Simulation summary

Calculations on a hexagonal vanadium disilicide(0001) slab (6.3 Å thick) with BLYP yield a work function of 3.58 eV. In the lab, VSi2 (P6222) shows a work function of 3.2 eV (298 K).
Calculations on the (10-10) surface of Sc2YN3 [P-3m1] (8.5 Å film) with PBEsol yield a work function of 3.67 eV.
Calculations on the (010) surface of CuSc [Cmcm] (4.9 Å film) with PBE yield a work function of 3.48 eV.
Calculations on the (11-20) surface of NiCoPd [P3m1] (5.3 Å film) with PBE yield a work function of 4.50 eV.
Calculations on a MgAl2Si2(11-20) slab [P-3m1] (8.1 Å thick) with LDA yield a work function of 4.43 eV.
Calculations on a Si2CGe(010) slab [Cm] (5.2 Å thick) with PBE yield a work function of 5.04 eV.
With LDA, we obtain for the (11-20) surface of WC-type MoN [P-6m2] (7.1 Å film) a work function of 4.46 eV. Measurements on MoN (phase not stated) find a work function of 5.33 eV (capacitor top electrode material).
Calculations on a molybdenum(110) slab [Im-3m] (15.7 Å thick) with r2SCAN yield a work function of 4.56 eV. Experiment gives it a work function of 4.95 eV ((110) face).
With LDA, we obtain for the (11-20) face of kotulskite (palladium monotelluride) (4.2 Å thick) a work function of 4.58 eV.
Calculations on a Mg4Ni3(001) slab [C2/m] (10.7 Å thick) with r2SCAN yield a work function of 3.33 eV.
With r2SCAN, we obtain for a RuNiSi4(101) slab [P4/mmm] (6.4 Å thick) a work function of 5.15 eV.
With PW91, we obtain for a HfZrC2(11-20) slab [P-6m2] (5.0 Å thick) a work function of 2.98 eV.
Calculations on a niobium(111) slab [Im-3m] (7.5 Å thick) with r2SCAN yield a work function of 3.70 eV. In experiments on it, the work function is 4.36 eV (bcc, single crystal, (111) face).
Calculations on a TiW4(010) slab [Fmmm] (6.7 Å thick) with PBEsol yield a work function of 4.90 eV.
With PBE, we obtain for a W3Mo(010) slab [Cmmm] (4.4 Å thick) a work function of 4.66 eV.
With PBEsol, we obtain for a (10-10) film of TaN (about 8 Å thick, with Mo for the outermost Ta) a work function of 4.39 eV.